DFT results

We ran PET-OMAD-S (machine-learned potential) on GaInO3 in #161 and found that its frequency of the lowest Γ-point optical mode (negative values denote imaginary frequencies) is 133.3 cm-1.

We ran WC on TmN in Fm-3m and found that its electronic density of states near the Fermi level (within about 0.2 eV) is 2.312 states/eV per atom, its mean Fermi speed is 0.953 10⁵ m/s, its spin polarization near E_F is -98.32 % and its largest single-site spin moment (m_max) is 1.820 μB.

We ran DFT (PBEsol) on alpha-H2LiN in #82 ((110) biaxial strain, ε = -3%) and found that its static ε_r is 6.5.

When Ti3Co3GeSi2 in P-6 is calculated with r2SCAN meta-GGA, the volume per atom is 13.0 Å³ per atom.

When hexagonal Br3La in #176 ((0001) biaxial strain, ε = -2.4%) is calculated with DFT (PBEsol), the out-of-plane strain normal to (0001) is 2.501 %.

We ran HSE03 on Mo3InSe3 in P63/m and found that its calculated energy gap is 0.00 eV. When it is measured, the band gap is 0 eV (a metal, no gap).

When MgSi8Ti11 in #83 ((001) biaxial strain, ε = +0.8%) is calculated with DFT (PBEsol), the electronic density of states near the Fermi level (within about 0.4 eV) is 0.749 states/eV per atom.

We ran DFT (PBEsol) on Co6Ga2Mn3Sn in #164 (in the Mn3Co6Ga2Ge lattice) (remark: doubtful: the average over energy may be far from the value at the Fermi level itself, and can even change the other way) and found that its spin polarization near E_F is 61.18 %.

We ran DFT (PBEsol) on Cd4S3Te in #156 and found that its volume per atom is 27.0 Å³ per atom.

When AlSiW6 in #200 is calculated with SevenNet-l3i5 (machine-learned potential), the Voigt–Reuss–Hill shear modulus is 78.31 GPa, the aggregate Young's modulus Y (VRH) is 212.3 GPa, the C11 is 376.4 GPa, the C12 is 179.9 GPa, the C44 is 67.25 GPa and the Poisson's ratio (Voigt–Reuss–Hill average) is 0.356.

We ran PBE+U on Li2Ni3O8V in #13 and found that its volume per atom is 10.6 Å³ per atom.

We ran DFT (PBEsol) on WP2 in C2/m (+1.6% uniaxial strain along [010]) and found that its volume per atom is 14.6 Å³ per atom. In experiments on unstrained WP2 (C2/m), the volume is 14.60 Å³/atom (diffraction).

When Pt2RhTe6 in #12 is calculated with WC, the electronic density of states near the Fermi level (within about 0.2 eV) is 0.250 states/eV per atom.

When C2HfZr in #166 ((0001) biaxial strain, ε = -2.4%) is calculated with SevenNet-0 (machine-learned potential), the volume per atom is 12.5 Å³ per atom.

When Pd2RuNiGe2 in P-6m2 (at 7.5 GPa) is calculated with RPBE, the electronic density of states near the Fermi level (within about 0.2 eV) is 0.524 states/eV per atom.

When BaCuFSe in #129 is calculated with DFT-LDA, the electron effective mass is 0.41 m_0.

When BrCl2Na3 in #139 ((110) biaxial strain, ε = +2%) is calculated with DFT (PBEsol), the volume per atom is 24.0 Å³ per atom.

We ran GFN1-xTB (tight binding) on In5AlN6 in Cm (+0.75% uniaxial strain along [100]) and found that its strain energy is 0.247 meV per atom and its uniaxial stress σ (positive in tension) is 0.637 GPa.

We ran DFT (PBE) on NbSbSe4 in #65 and found that its volume per atom is 28.0 Å³ per atom.

We ran r2SCAN meta-GGA on a sheet of InTe and found that its E_vac − E_CBM is 3.67 eV.

We ran PET-MAD-S 1.6 (machine-learned potential) on Hf3TiSe8 in C2/m and found that its incompressibility is 54 GPa.

We ran SevenNet-l3i5 (machine-learned potential) on GaInN2 in Pmc21 and found that its formation energy is -0.20 eV/atom.

We ran B3LYP on MoS4W in #187 (+1.8% shear deformation between [1-100] and [0001]) and found that its calculated lowest direct bandgap is 2.554 eV. In the lab, unstrained MoS4W (alloy, P63/mmc) shows a smallest direct gap of 1.85 eV (photoluminescence).

When CdMgS2 in #166 (under uniaxial strain of -2.4% in the [11-20] direction) is calculated with HSE06@PBE, the calculated lowest direct bandgap is 2.526 eV.